First-principles data

InAlN2, (11-20) film, about 8 Å thick (on the ordered crystal's own axes), with Sc for the outermost In / GGA-PBE / IP 4.04 eV
CuPt-ordered GaAlAs2 (space group R3m), (11-20) surface, 10.1 Å film / GGA-PBEsol / surface energy per unit area 0.76 J m-2
NiAs-type CrSb (space group P63/mmc), (10-10) surface, 10.3 Å film / DFT-LDA / E_vac − E_F 4.99 eV
MoSiC2 (space group P-4m2) / GGA-PBE / electronic DOS in a window of about ±0.4 eV centered on the Fermi energy 0.658 states/eV per atom
HfRe2 (space group P63/mmc), (10-10) surface, 13.6 Å film / GGA-PBEsol / electronic DOS in a window of about ±0.2 eV centered on the Fermi energy 0.770 states/eV per atom
W2SSe3 (space group Pmn21) / PBE+D3(BJ) / computed band gap 0.84 eV
orthorhombic NiGe(010), film 3.5 angstroms in thickness / PET-OMat-S (machine-learned potential) / surface energy per unit area 1.09 J m-2
TaNbCN (space group P3m1), (11-20) surface, 9.0 Å film / GGA-PBE / computed band gap 0.00 eV
GeSiO4 (space group Cmmm) / GGA-PBEsol / volume per atom 8.6 Å^3/atom
ZrSe2 (space group P63/mmc), sheet, 1 layer / GGA-PBE / IP 6.24 eV [experiment: ZrSe2 (P-3m1): ionisation energy = 6.12 eV (single crystal, (001) face, photoemission)]
Fe4SbAs3S4 (space group P1) / r2SCAN meta-GGA / effective mass of electrons 3.44 m0
WTeO6 (space group P21) / GGA-PBEsol (remark: doubtful) / lattice parameter c 7.408 Å